altaite (lead(II) telluride)
functional: GW (G₀W₀@PBE)
calculated band gap E_g: 1.08 eV
experiment: band gap 0.19 eV (rock salt, 4 K, earlier experiment)

Ru4Co (P-3m1)
functional: LDA (VWN)
calculated band gap E_g: 0.00 eV

zinc sulphide (P63mc, hexagonal), under biaxial strain of +1.6% in the (11-20) plane
functional: GGA-PBEsol
calculated band gap E_g: 1.91 eV
experiment: unstrained ZnS (phase not stated): band gap 3.66 eV (300 K)

Ga2SeS (R3m, rhombohedral), pressurized to 3 GPa
functional: DFT-LDA
calculated band gap E_g: 0.79 eV

AgCu3Br4 (P-43m, cubic), under biaxial strain of -1% in the (001) plane
functional: GFN1-xTB (tight binding)
calculated band gap E_g: 2.10 eV

3R-gallium(II) selenide, under biaxial strain of +1% in the (0001) plane
functional: r²SCAN+D4
calculated band gap E_g: 0.98 eV
experiment: unstrained GaSe (R3m): band gap 2.0 eV

Mg4SSe3 (Pm), -3.6% uniaxial strain along [001], other dimensions held
functional: HSE06@PBE
calculated band gap E_g: 3.81 eV

Cs2GeI6 (Fm-3m, cubic)
functional: HSE06 hybrid DFT
calculated band gap E_g: 0.00 eV

Ga4NSb3 (P-4m2, tetragonal), with the lattice vectors of In4NSb3
functional: r²SCAN+D3(BJ)
calculated band gap E_g: 0.00 eV

Sn3Ge6Si (R3m, rhombohedral), under biaxial strain of -0.5% in the (0001) plane
functional: TPSS
calculated band gap E_g: 0.00 eV

Al2AsSb (P-4m2), -3% uniaxial strain along [100], other dimensions held
functional: GGA-PBEsol
calculated band gap E_g: 0.46 eV

ZrCu2P2 (P-3m1, trigonal), uniaxial [0001] strain of -1.2%
functional: DFT-LDA
calculated band gap E_g: 0.00 eV